DFT results

We ran r²SCAN on Tl$_2$YbCl$_4$ (I4/mmm) and found that its cell volume per atom is 32.2 Å^3/atom. When In$_4$BSb$_5$ (Imm2) (biaxial ε$_∥$ = +1%, (001) plane) is calculated with HSE06, the cell volume per atom is 31.3 Å^3/atom. We ran r²SCAN+SOC on MgTa2C (R-3m) and found that its cell volume per atom is 15.7 Å^3/atom. We ran LDA on Ag$_2$SnPbBr$_6$ (Cm) (biaxial ε$_∥$ = +2%, (001) plane) and found that its cell volume per atom is 33.8 Å^3/atom. When Ti$_2$NbW$_3$N$_6$ (R3) is calculated with GGA-PBEsol, the cell volume per atom is 9.8 Å^3/atom. When Rb$_2$KTeH (P4/mmm) is calculated with GGA-PBEsol, the cell volume per atom is 32.5 Å^3/atom. We ran HISS on CrGa2 (P6/mmm) and found that its cell volume per atom is 16.6 Å^3/atom. We ran GGA-PBEsol on KBa2AsO5 (Immm) and found that its cell volume per atom is 15.9 Å^3/atom. We ran r²SCAN on Rb3TaSe2Po2 (Fmm2) and found that its cell volume per atom is 41.9 Å^3/atom. When AlB$_5$P$_5$As (Pm) (+1% uniaxial strain parallel to [010]) is calculated with r²SCAN, the cell volume per atom is 13.5 Å^3/atom. We ran PET-OMat-S (machine-learned potential) on Li$_2$SrTe$_2$ (P-3m1) and found that its cell volume per atom is 29.1 Å^3/atom. When Ga$_5$N$_3$As$_2$ (R3m) (at p = 2.5 GPa) is calculated with HISS, the cell volume per atom is 14.8 Å^3/atom. When ScPtAg (I4mm) is calculated with BEEF-vdW, the cell volume per atom is 18.5 Å^3/atom. We ran HSE06 on ordered Sr$_{0.5}$Ca$_{0.5}$Br (R-3m) and found that its cell volume per atom is 44.1 Å^3/atom. When Cu$_2$AuSn$_2$ (P3m1) is calculated with PET-OMat-S (machine-learned potential), the cell volume per atom is 19.2 Å^3/atom. In experiments on Ni3Fe (Pm-3m), the volume is 11.14 Å³/atom (diffraction). When awaruite (Ni$_3$Fe) is calculated with GGA-PBEsol, the cell volume per atom is 10.6 Å^3/atom. We ran HSE06 on Sc6TaNbO2 (Fm-3m) and found that its cell volume per atom is 17.4 Å^3/atom. When NiAgIn$_4$ (P4/mmm) is calculated with HSE12s+SOC, the cell volume per atom is 21.8 Å^3/atom. We ran HSE06 on MgRuPb2O6 (C2/m) (remark: doubtful) and found that its cell volume per atom is 12.2 Å^3/atom. When ordered Ba$_{0.5}$Sr$_{0.5}$Al$_2$S$_2$Se$_2$ (C222) (at p = 4 GPa) is calculated with HSE12, the cell volume per atom is 24.0 Å^3/atom. In the lab, Cs (Im-3m) shows a volume of 111.66 Å³/atom (78 K, diffraction). When caesium (Cs) (R-3m) is calculated with LDA, the cell volume per atom is 96.2 Å^3/atom. We ran LDA on ordered In$_{0.25}$Al$_{0.75}$P (Amm2) (at p = 1.5 GPa) and found that its cell volume per atom is 20.8 Å^3/atom. When YAuTe2 (R-3m) is calculated with GGA-PBEsol, the cell volume per atom is 36.1 Å^3/atom. When Mg$_2$PbS$_3$ (P-3m1) is calculated with r²SCAN-L, the cell volume per atom is 20.2 Å^3/atom.